First-principles data

C1 N3 Nb4 (space group Cm)
functional: DFT-LDA
density: 8.333 g/cm³
mean distance to the nearest neighbour: 2.204 Å
lattice constant a: 11.76 Å
lattice constant b: 5.663 Å
lattice constant c: 5.879 Å
β of the conventional cell: 119.9 °

O4 Sc1 Ta1 (space group P-4m2), under 3 GPa pressure
functional: DFT (PBEsol)
lattice constant a: 3.473 Å
lattice constant c: 5.107 Å
density: 7.815 g/cm³
mean distance to the nearest neighbour: 2.012 Å

O6 Sn1 Ti2 (space group C2), +1% (001) biaxial strain
functional: PET-MAD-S 1.6 (machine-learned potential)
volume: 19.0 Å³/atom

Hf1 S3 Se1 Sn1, nanosheet
functional: HSE06 hybrid DFT
ionization energy: 7.04 eV

cubic perovskite CsHgF3, +2.4% (001) biaxial strain
functional: DFT (PBEsol)
density: 6.557 g/cm³
mean distance to the nearest neighbour: 2.487 Å
shortest distance from Cs to its first shell of neighbours: 3.249 Å
longest distance from Cs to its first shell of neighbours: 3.316 Å
strain normal to the (001) plane: -1.772 %

B2 Co1 Fe2 Pd1 (space group Cm)
functional: SevenNet-0 (machine-learned potential)
remark: without LO-TO splitting
highest zone-center phonon frequency: 656 cm-1

Nb1 Se8 W3 (space group Pmm2), uniaxial strain ε = +1.2% along [100]
functional: rev-vdW-DF2
density of states within about 0.4 eV of the Fermi level: 0.260 states/eV per atom

Al1 Ga1 N2 (space group P3m1), +1.5% (11-20) biaxial strain
functional: DFT (PBEsol)
mean electron effective mass: 0.22 m_e

Hg1 Se6 Zn5 (space group Pm)
functional: r2SCAN meta-GGA
volume: 23.8 Å³/atom

Hf1 Ir2 Nb1 O8 (space group C2/m), uniaxial strain ε = -1% along [001]
functional: SCAN
density of states within about 0.4 eV of the Fermi level: 0.270 states/eV per atom

Ge3 N8 Si3 (space group Cc)
functional: PET-MAD-S 1.6 (machine-learned potential)
elastic Debye temperature: 764.3 K

Ga1 In1 S2, nanosheet, uniaxially strained by +1% along a shortest lattice vector, transverse dimensions unchanged
functional: PBE0@PBE
ionization energy: 7.17 eV

zinc-blende CdTe (space group F-43m)
functional: r2SCAN meta-GGA
lattice constant a: 6.558 Å
density: 5.652 g/cm³
mean distance to the nearest neighbour: 2.840 Å
measured: a = 6.482 Å (zinc blende), density 5.86 g/cm³ (cubic)

thenardite (Na2SO4), biaxially strained by +3% in the (001) plane, cell otherwise fixed
functional: DFT (PBEsol)
energy relative to the unstrained cell: 5.881 meV/atom
mean in-plane stress, positive in tension: 2.332 GPa

Sb2 Sn1 Te4, nanosheet, in-plane strain: -1%, biaxial
functional: rSCAN
calculated band gap: 0.77 eV

Pr5Co19B6 (space group P6/mmm)
functional: DFT (PBE)
lattice constant a: 5.139 Å
lattice constant c: 16.54 Å
measured: a = 5.126 Å (298 K)